Computed values

- FeH₄Rb [P4/mmm]: r²SCAN (remark: not the ground state) density of states within about 0.4 eV of the Fermi energy 0.568 states/eV per atom, maximum spin magnetic moment on a single atom 1.639 Bohr magnetons
- VTi3Si3Ge [Pm]: PET-OMAD-S (machine-learned potential) VRH shear modulus G 51.04 GPa, Young's modulus (Voigt–Reuss–Hill average) 135.5 GPa, Poisson's ratio from the Hill-averaged bulk and shear moduli 0.327, vL (polycrystal) 6.220 km s⁻¹, shear sound speed (polycrystalline) 3.151 km s⁻¹, θD^el 434.4 K
- Ni3TeO6 [R3]: PBEsol atomic volume 10.2 A^3/atom [experiment: volume = 10.34 Å³/atom (diffraction)]
- Ga₂InN₃ [P6₃mc]: PET-OMat-S (machine-learned potential) atomic volume 13.2 A^3/atom
- ordered Al₀.₅In₁.₅O₃ [R3], ε_biax = -2% in the (101̄0) plane: PET-OMAD-S (machine-learned potential) atomic volume 11.3 A^3/atom
- INbP [P6̄m2]: r²SCAN (remark: doubtful: it includes the strain energy of another functional's geometry) E_form -0.22 eV per atom
- Ge₃PbTe₄ [Pm]: r²SCAN directionally averaged hole effective mass (harmonic mean) 0.218 m0
- sodium telluride (Na₂Te) [Fm3̄m]: LDA compression modulus 23 GPa
- rubidium hexachloroplumbate (Rb₂PbCl₆) [Fm3̄m]: PBEsol atomic volume 29.4 A^3/atom [experiment: volume = 29.63 Å³/atom (diffraction)]
- ordered Mg₀.₅Zn₀.₅O [P3m1]: LDA lattice parameter a 3.230 Å, lattice parameter c 20.30 Å, density ρ 4.406 g cm⁻³, mean nearest-neighbour (NN) spacing 1.951 Å
- rock salt zirconium nitride [Fm3̄m]: PBEsol density ρ 7.412 g cm⁻³, mean nearest-neighbour (NN) spacing 2.276 Å, lattice parameter a 4.552 Å, avg. NN distance at the Zr site (6 neighbors) 2.276 Å [experiment: density = 7.09 g/cm³ (fcc), a = 4.567 Å (NaCl type)]
- CsNaMnF6 [F-43m]: PBE+U net magnetic moment μ 0.33 μ_B/atom
- Ge5C3 [P-43m]: PET-OMat-S (machine-learned potential) empirically predicted hardness HV 13.51 GPa, vL (polycrystal) 6.588 km s⁻¹, shear sound speed (polycrystalline) 3.986 km s⁻¹, θD^el 535.3 K
- O₈Si₃Zr [C2]: WC (remark: doubtful: it includes the strain energy of another functional's geometry) E_form -2.87 eV per atom
- ordered GeS₀.₅Se₀.₂₅Te₀.₂₅ [Pm], ε_biax = +2% in the (001) plane: rev-vdW-DF2 atomic volume 24.4 A^3/atom
- YScIn2N4 [P2/m]: LDA avg. NN distance at the In site (6 neighbors) 2.329 Å
- cubic perovskite CaSnO3 [Pm-3m]: PBE me* 0.23 m0
- Ba₂O₆RuSn [Fm3̄m]: PBEsol (remark: without LO-TO splitting) highest optical phonon frequency at Γ 724 cm-1
- ordered TiPtGe₀.₅Si₀.₅ [P4̄m2]: PET-OMat-S (machine-learned potential) single-crystal elastic constant C44 83.18 GPa, Poisson's ratio from the Hill-averaged bulk and shear moduli 0.322, vL (polycrystal) 5.105 km s⁻¹, shear sound speed (polycrystalline) 2.617 km s⁻¹, θD^el 336.2 K
- HfOSe, nanosheet: LDA (remark: doubtful) ionization energy 4.27 eV
- NbSi₈Ti₂Zr [Amm2]: r²SCAN (remark: doubtful: it includes the strain energy of another functional's geometry) E_form -0.52 eV per atom
- AsSbSe₃, nanosheet: PBEsol (remark: doubtful) conduction band minimum below the vacuum level 4.67 eV
- AsCd [P6₃/mmc]: LAK density of states within about 0.2 eV of the Fermi energy 0.601 states/eV per atom, average electron speed at the Fermi level 6.356 10⁵ m/s
- Al₂As₄ScY [R3̄m]: r²SCAN density of states within about 0.4 eV of the Fermi energy 0.203 states/eV per atom